Calculated properties

CdI2-type titanium dichloride
functional: vdW-DF3-opt2
formation enthalpy: -1.66 eV/atom
lab value: formation enthalpy = -1.78 eV/atom (CdI2 type)

monoclinic europium phosphate
functional: DFT (LDA)
formation enthalpy: -3.10 eV/atom
lab value: formation enthalpy = -1870 kJ/mol (powder, 298 K, oxide melt solution calorimetry)

δ-NaAsSe2
functional: revPBE+D3
remark: it relaxed far from the starting structure
a: 5.696 Å
unit-cell edge length b: 23.457 Å
cell parameter along the c axis: 11.318 Å
lab value: a = 5.83, b = 24.27, c = 11.82 Å (diffraction, on the paper's own axes)

Na2ZnSn2S6 (Fdd2)
functional: vdW-DF3-opt2
volume per atom: 25.2 Å³/atom
lab value: volume = 25.28 Å³/atom (293 K, diffraction)

rock-salt rubidium fluoride
functional: optB86b-vdW
longitudinal wave velocity v_l: 3.56 km s⁻¹
transverse sound speed c_T: 1.95 km s⁻¹
Debye temperature: 224 K
lab value: longitudinal speed of sound = 3.416 km/s (rock salt, 295 K, Hill average of single-crystal constants, ultrasonic pulse), transverse speed of sound = 1.82 km/s (rock salt, polycrystal), Debye temperature = 216 K (NaCl structure, 298 K, from Debye-Waller factors, X-ray/neutron diffraction or Mossbauer)

diopside (calcium magnesium metasilicate) (C2/c, no. 15)
functional: revTPSS, Reuss's bound, as under hydrostatic pressure
bulk modulus B: 105 GPa
lab value: bulk modulus = 114 GPa (diopside, 300 K)

CsYCdSe3 (Cmcm)
functional: SCAN
a: 4.266 Å
unit-cell edge length b: 16.076 Å
cell parameter along the c axis: 11.136 Å
lab value: a = 4.239, b = 15.819, c = 11.064 Å (153 K, diffraction, on the paper's own axes)

cubic cerium monosulfide (Fm-3m, no. 225)
functional: DFT-r2SCAN
site-resolved spin magnetic moment of Ce: 1.02 μB
lab value: ordered moment = 0.57 μB (cubic, for Ce, 4.2 K)

monoclinic NaV2O4 (C2/c, no. 15)
functional: optB86b-vdW
site-resolved spin magnetic moment of V: 0.00 μB

Cu2O(SO4) (C2/m)
functional: B3LYP
volume per atom: 12.6 Å³/atom
lab value: volume = 11.94 Å³/atom (diffraction)

orthorhombic yttrium orthoaluminate (Pnma, no. 62)
functional: RPBE
calculated direct band gap: 5.69 eV

cubic Laves phase LaAl2 (Fd-3m)
functional: DFT-r2SCAN
aggregate shear modulus: 48.9 GPa
Young's modulus of a randomly oriented polycrystal: 119 GPa
orientation-averaged Poisson's ratio: 0.220
C11: 149 GPa
C12: 32.1 GPa
C13: 32.1 GPa
lab value: C11 = 144 GPa